1. Mo3ReS8 [Imm2], -2% biaxial strain in the (010) plane: rev-vdW-DF2 volume 17.2 Å³/atom
2. monoclinic Pb3Sn2Se5 [C2/m, no. 12]: DFT-PBEsol volume 27.5 Å³/atom
3. tetragonal Ni2TeO [P4/mmm, no. 123]: DFT-PBEsol (remark: not the ground state) formation energy 0.25 eV/atom
4. trigonal InAlP2 [P3m1, no. 156]: MS2 electron effective mass 0.37 m_e
5. Ge2SbGaTe5 [P3m1]: rSCAN density of states within about 0.2 eV of the Fermi level 0.248 states/eV per atom
6. orthorhombic TaWTi2Si4 [Pmm2, no. 25], +2% biaxial strain in the (100) plane, other dimensions held: DFT-PBEsol mean distance to the nearest neighbour 2.646 Å, shortest distance from Ti to its first shell of neighbours 2.645 Å, longest distance from Ti to its first shell of neighbours 3.005 Å
7. rhombohedral InCu3O2 [R-3m, no. 166], at 10 GPa: PET-OMAD-S (machine-learned potential) (remark: without LO-TO splitting) highest zone-center phonon 610 cm-1
8. rhombohedral Y2Pt2SiTe [R3m, no. 160]: DFT-PBEsol formation energy -1.09 eV/atom
9. triclinic NaNiSi3O8 [P-1, no. 2]: PBE+U largest spin moment on one atom 2.150 μB
10. cubic ErZnPb [F-43m, no. 216], +3% biaxial strain in the (001) plane: DFT-PBEsol (remark: not the ground state) density of states within about 0.2 eV of the Fermi level 2.413 states/eV per atom, mean Fermi velocity 0.818 10⁵ m/s, spin polarisation near the Fermi level -88.12 %, largest spin moment on one atom 2.346 μB, energy relative to the unstrained cell 11.89 meV/atom, mean in-plane stress, positive in tension 2.582 GPa
11. rhombohedral GeSi13 [R3, no. 146]: GFN1-xTB (tight binding) bulk modulus 83 GPa
12. hexagonal ScV3As5 [P-62m, no. 189]: DFT-PBE density of states within about 0.2 eV of the Fermi level 0.804 states/eV per atom, spin polarisation near the Fermi level 39.20 %, largest spin moment on one atom 0.995 μB
13. rhombohedral Co4GaGe3 [R3, no. 146], -1% biaxial strain in the (11-20) plane: DFT-PBEsol volume 11.9 Å³/atom
14. tetragonal Mg2GeZnO4 [P4/mmm, no. 123]: DFT-r2SCAN density of states within about 0.2 eV of the Fermi level 0.051 states/eV per atom
15. rhombohedral AgCoO2 [R-3m, no. 166], -0.75% uniaxial strain along [0001]: DFT-PBEsol energy relative to the unstrained cell 0.588 meV/atom, uniaxial stress, positive in tension -2.366 GPa
16. monoclinic AlB3N4 [Pm, no. 6], -1% uniaxial strain along [100]: rev-vdW-DF2 energy relative to the unstrained cell 1.015 meV/atom, uniaxial stress, positive in tension -3.958 GPa
17. B1 ZnO: SevenNet-l3i5+D3(BJ) (machine-learned potential) volume 10.0 Å³/atom [measured: ZnO (P63mc): volume = 11.90 Å³/atom (298 K, diffraction)]
18. B8 BaO, -2.4% uniaxial strain along [1-100]: DFT-PBEsol (remark: doubtful) hole mass (harmonic mean over directions) 0.910 m_e
19. rhombohedral InSbNi2O6 [R3, no. 146], -1% biaxial strain in the (0001) plane: DFT-PBEsol lattice constant a 5.151 Å, lattice constant c 14.14 Å, density 6.901 g/cm³, mean distance to the nearest neighbour 2.009 Å, shortest distance from O to its first shell of neighbours 1.994 Å, longest distance from O to its first shell of neighbours 2.260 Å [measured: unstrained InSbNi2O6 (trigonal corundum-related Ni3TeO6 type, R3): a = 5.217, c = 14.017 Å (295 K, hexagonal setting, X-ray powder diffraction)]
20. orthorhombic AlSb [Cmcm, no. 63], -3% uniaxial strain along [010]: PET-OMat-S (machine-learned potential) (remark: without LO-TO splitting) highest zone-center phonon 235 cm-1 [measured: unstrained AlSb (F-43m): highest zone-centre phonon = 319 cm⁻¹ (infrared reststrahlen reflectivity)]
21. tetragonal Te2MoO9 [P4/mmm, no. 123], on the lattice of W2MoO9: DFT-PBEsol mean distance to the nearest neighbour 1.896 Å, mean distance from the Te site to its 6 nearest neighbours 1.905 Å
22. 4H-Au [P63/mmc, no. 194]: EAM (force field) elastic constant C44 22.45 GPa
23. In4AlSb5 [R3m]: DFT-PBEsol (remark: doubtful: it includes the strain energy of another functional's geometry) formation energy -0.06 eV/atom
24. CdCu3O4, sheet, on the lattice of CdSn3O4: WC (remark: doubtful) work function 5.36 eV
25. trigonal Al4Te2SeS [P3m1, no. 156], -0.8% biaxial strain in the (0001) plane: PBE+D3(BJ) strain normal to the (0001) plane 0.540 %
26. rock salt HfC [Fm-3m, no. 225], at 20 GPa: DFT-PBE density of states within about 0.2 eV of the Fermi level 0.140 states/eV per atom, Drude plasma energy (mean over directions) 3.568 eV, resistivity times mean free path, ρλ (mean over directions) 27.63 10⁻¹⁶ Ω m²
27. rhombohedral Fe7O8 [R-3m, no. 166], -1.5% uniaxial strain along [0001]: DFT-PBEsol magnetic moment 0.28 μB/atom
28. monoclinic NbVO5 [Cm, no. 8], +3% biaxial strain in the (001) plane: PET-OMAD-S (machine-learned potential) volume 13.3 Å³/atom
29. orthorhombic Pb2ZrTiO6 [Pmm2, no. 25], +1% uniaxial strain along [001]: DFT-PBE (remark: doubtful) hole mass (harmonic mean over directions) 0.577 m_e
30. InAgBr2 [R3m], at 2 GPa: PET-OMat-S (machine-learned potential) (remark: doubtful: it relaxed to a cell whose proportions differ from the given one's by over 8%) volume 34.2 Å³/atom
31. trigonal MnZn5O6 [P3m1, no. 156]: PET-OMat-S (machine-learned potential) elastic constant C44 34.17 GPa, Poisson's ratio (Hill average) 0.355, longitudinal speed of sound in a polycrystal 5.808 km/s, transverse speed of sound in a polycrystal 2.752 km/s, elastic Debye temperature 394.9 K
32. cubic Cs2SeBr6 [Fm-3m, no. 225], +2.4% uniaxial strain along [111], other dimensions held: DFT-PBEsol (remark: without LO-TO splitting) highest zone-center phonon 219 cm-1